Computed values

crystal, symmetry, system, theory, remark, result, experiment
beta-tellurium trioxide, -, -1.6% biaxial strain parallel to (10-10), PBEsol, -, mean atomic volume 11.4 Å³/atom, unstrained TeO3 (R-3c): volume = 11.35 Å³/atom (diffraction)
TiPt2 intermetallic, I4/mmm, -, BLYP, -, mean atomic volume 16.8 Å³/atom, -
Ta2VC2Si, I4mm, -, r2SCAN, -, DOS within ~0.2 eV of EF 0.346 states/eV per atom; orientationally averaged unscreened plasma frequency 2.967 eV; Drude ħω_p (ab-plane component) 3.596 eV; ωp ∥ c 0.744 eV; direction-averaged ρλ 24.89 10⁻¹⁶ Ω m²; ab-plane ρ × λ 17.23 10⁻¹⁶ Ω m², -
Pb3HgS2Se2, R3m, -, r2SCAN+SOC, -, mh* (harmonic average over directions) 0.469 m₀, -
reidite (ZrSiO4), I41/a, -, mBJ, -, computed min. direct gap 5.266 eV, -
Na2PbSe2, P-3m1, -, r2SCAN+D3(BJ), doubtful: it includes the strain energy of another functional's geometry, enthalpy of formation -1.00 eV/atom, -
rubidium hafnium bromide Rb2HfBr6, Fm-3m, -, PBEsol, doubtful, mh* (harmonic average over directions) 1.114 m₀, -
Mg2RuGa3 intermetallic, R-3m, -3% biaxial strain parallel to (0001), HSE06, -, mean atomic volume 15.8 Å³/atom, -
CrC, Fm-3m, -, LDA, -, DOS within ~0.2 eV of EF 1.029 states/eV per atom; average Fermi velocity 3.249 10⁵ m/s; maximum local spin moment 0.000 μ_B, -
ordered Cs0.5Na2.5Bi, P3m1, -, WC, -, computed energy band gap 0.00 eV, -
calcium iridium hydride Ca2IrH5, I4mm, -, HSE06, -, mean atomic volume 11.8 Å³/atom, -
germanium dioxide, I-4m2, -, vdW-DF3-opt1, -, computed energy band gap 3.74 eV, GeO2 (amorphous): optical gap = 5.63 eV
SnBrI3, P2_1, P = 3 GPa, HSE06+D3(BJ), doubtful, lowest ω_opt(Γ) (< 0 if imaginary) 19.46 cm-1, -
Hg3ZnS2Te2, Pmm2, +2.4% biaxial strain in the (001) plane, Stillinger-Weber (force field), -, strain energy Es 5.221 meV atom⁻¹; direction-averaged in-plane stress σip (positive for tension) 1.254 GPa, -
dehydroxylated pyrophyllite (Al2Si4O11), -, under uniaxial strain of -1.5% in the [010] direction, r2SCAN+D3(BJ), -, strain energy Es 1.457 meV atom⁻¹; uniaxial tensile stress (negative in compression) -2.401 GPa, -
aluminum niobate, F-43m, -, r2SCAN, without LO-TO splitting, highest-frequency Γ mode without LO–TO splitting 1043 cm-1, -
Ag3PdCu2Sn2 intermetallic, Amm2, -, PBEsol, -, lowest ω_opt(Γ) (< 0 if imaginary) 68.48 cm-1; e-ph coupling constant 0.488; electron MFP at 300 K 7.684 nm, -
ordered Hf0.5Ti1.5GaN, P3m1, same cell size and shape as HfV3Ga2N2, PBEsol, -, DOS within ~0.2 eV of EF 0.333 states/eV per atom, -
calcium aluminum titanium oxide CaAl2TiO6, R3, -, G0W0+BSE, -, ground-state direct-exciton binding energy 1.162 eV; lowest optically allowed excitonic transition energy 4.814 eV; index of refraction at 589 nm (excitons included) 2.026, -
K2Mg2Si2O7, P-31m, -, LAK, -, computed energy band gap 6.28 eV, -
Ti2Ga3B, Imm2, -, r2SCAN, -, DOS within ~0.4 eV of EF 0.305 states/eV per atom; maximum zone-centre phonon frequency ω_max of the modelled cell 606.3 cm-1, -
TaMoSi, Ima2, -, r2SCAN, -, DOS within ~0.2 eV of EF 0.717 states/eV per atom; orientationally averaged unscreened plasma frequency 3.743 eV; direction-averaged ρλ 12.14 10⁻¹⁶ Ω m², -
GeAlSbSe, P3m1, -, RPA@r2SCAN, -, enthalpy of formation -0.42 eV/atom, -
strontium magnesium indium germanide SrMg2InGe, I4mm, -, SCAN, -, DOS within ~0.2 eV of EF 0.262 states/eV per atom, -
ordered MoSe0.5Te1.5, Pm, under uniaxial strain of -1.5% in the [100] direction, HSE06+D3(BJ), -, DOS within ~0.2 eV of EF 0.160 states/eV per atom; strain energy Es 2.639 meV atom⁻¹; uniaxial tensile stress (negative in compression) -2.385 GPa, -
Mg10GdY intermetallic, C2/m, -, MACE-MPA-0 (machine-learned potential), -, "Hill-averaged shear modulus GH 19.14 GPa; Young's modulus (Voigt–Reuss–Hill average) 49.39 GPa; maximum zone-centre phonon frequency ω_max of the modelled cell 218.0 cm-1; E_mix (ref. Mg5Y and Mg5Gd, both Cmmm) -0.290 meV atom⁻¹; Poisson's ratio νH in the Hill approximation 0.290; polycrystalline longitudinal elastic wave velocity vl 4.869 km/s", -
vanadium indium fluoride VInF3, Pm-3m, "-3% biaxial strain in (111), no Poisson relaxation", HSE06, -, total magnetic moment per atom 0.00 μ_B/atom, -
LaAgIn2 intermetallic, R3m, same cell size and shape as SrAgIn2, HSE06, -, computed energy band gap 0.00 eV, -
VW intermetallic, Fd-3m, +1.5% biaxial strain parallel to (111), r2SCAN, without LO-TO splitting, highest-frequency Γ mode without LO–TO splitting 290 cm-1, -
BiNO2F6, Cmmm, P = 1.5 GPa, rVV10, -, lowest ω_opt(Γ) (< 0 if imaginary) -45.09 cm-1, -
Sn2C, Fm-3m, -, HSE06, -, enthalpy of formation 1.57 eV/atom, -
K2CdSiS4, C2, -, r2SCAN, doubtful, mh* (harmonic average over directions) 2.553 m₀, -